Task: estimate the LDA result for an ultrathin sheet of Sn₂Mo₂S₅Se₃ [Cm] (2-layer) (remark: doubtful).
Answer: EA 5.3 eV

Q: What does HSE06 give for post-perovskite magnesium metagermanate (110) (5.4 Å thick)?
A: The EA is 3.1 eV.

Q: What does HSE06 give for CuGeAsSe (112̄0) [R3m] (7.9 Å thick)?
A: The EA is 4.6 eV.

Task: estimate the r2SCAN result for rhombohedral barium bismuth oxide (112̄0) [R3̄] (6.2 Å thick).
Answer: EA 4.3 eV

Task: estimate the r2SCAN result for the (010) surface of K2HgCl4 [C2/m] (8.3 Å film).
Answer: EA 3.2 eV

Task: estimate the HSE06 result for KMnVF₆ (112̄0) [P312] (8.2 Å thick).
Answer: EA 3.4 eV

Q: What does HSE12 give for Zn₂PAt (110) [I4̄2d] (4.2 Å thick)?
A: The EA is 3.0 eV.

Q: What does r2SCAN+D3(BJ) give for an ultrathin sheet of tungstenite (tungsten(IV) sulfide) [P6₃/mmc] (4-layer)?
A: The EA is 4.0 eV.
Measurements on WS2 (R3m) find an electron affinity of 3.62 eV (film, 1 layer, inverse photoemission with UPS).

Q: What does r2SCAN give for zinc monoselenide (112̄0) [R3m] (8.0 Å thick)?
A: The EA is 3.5 eV.
Experiment gives ZnSe (F-43m) an electron affinity of 3.9 eV.

Task: estimate the HSE06 result for the (11-20) surface of InGaNAs [R3m] (7.4 Å film).
Answer: EA 4.3 eV

Q: What does HISS give for La₂SnO₅ (010) [Pbam] (9.7 Å thick)?
A: The EA is 1.3 eV.

Task: estimate the PBEsol result for MgCu₂GeSe₄ (100) [I4̄2m] (11.4 Å thick).
Answer: EA 5.1 eV

Task: estimate the r2SCAN result for the (11-20) surface of FrZnBi [P-6m2] (4.7 Å film).
Answer: EA 1.9 eV

Task: estimate the r2SCAN result for HfWS₄ (100) [P2₁] (11.3 Å thick).
Answer: EA 4.9 eV

Q: What does HSE06 give for an ultrathin sheet of silver chromium thiophosphate [P2/c] (1-layer) (remark: not the ground state)?
A: The EA is 4.4 eV.

Q: What does r2SCAN give for indium orthotantalate (001) [C2/m] (13.2 Å thick)?
A: The EA is 5.7 eV.

Q: What does HSE06 give for BaCu₂HfSe₄ (001) [I222] (4.2 Å thick)?
A: The EA is 2.8 eV.

Q: What does r2SCAN+rVV10 give for Se substituting for I in a sheet of CaI2 (1 in 24)?
A: The EA is 5.9 eV.

Task: estimate the HSEsol result for lithium aluminum diselenide (110) [I4̄2d] (6.2 Å thick).
Answer: EA 3.3 eV

Q: What does r2SCAN+D4 give for Cd₂OSe (110) [I4̄2d] (7.9 Å thick)?
A: The EA is 4.7 eV.

Q: What does MVS give for the (010) surface of α-OsP4 [P21/c] (14.0 Å film)?
A: The EA is 5.0 eV.

Q: What does r2SCAN+D3(BJ) give for CdZn₃Se₂Te₂ (010) [Cm] (10.5 Å thick)?
A: The EA is 3.6 eV.

Task: estimate the r2SCAN+D3(BJ)-ATM result for HfTi₂GeO₈ (001) [Immm] (9.8 Å thick).
Answer: EA 5.5 eV

Q: What does HSEsol give for CdInSbSe (112̄0) [R3m] (11.2 Å thick)?
A: The EA is 4.0 eV.

Task: estimate the r2SCAN result for a neutral Ga-on-Te antisite defect (GaTe) in a sheet of Ga₂TeSe (supercell of 32 atoms) (remark: doubtful).
Answer: EA 4.8 eV

Task: estimate the HISS result for KNa₂CrO₄ (100) [I4̄2m] (14.4 Å thick).
Answer: EA 3.3 eV

Q: What does LDA give for LiTlSe₂ (110) [I4̄2d] (8.4 Å thick)?
A: The EA is 4.7 eV.

Q: What does LDA give for LiAuC₂ (112̄0) [P6̄m2] (13.1 Å thick)?
A: The EA is 5.0 eV.

Q: What does LDA give for the (100) surface of CsCuSe [Cmcm] (5.4 Å film)?
A: The EA is 1.2 eV.

Task: estimate the rev-vdW-DF2 result for ThCr2Si2-type BaRu₂As₂ (101) (3.9 Å thick).
Answer: EA 4.3 eV

Q: What does HISS give for the (11-20) surface of ZnAlAsS [R3m] (9.8 Å film)?
A: The EA is 3.7 eV.

Q: What does SG4 give for the (100) surface of Ca2SnO4 [Pbam] (14.3 Å film)?
A: The EA is 3.5 eV.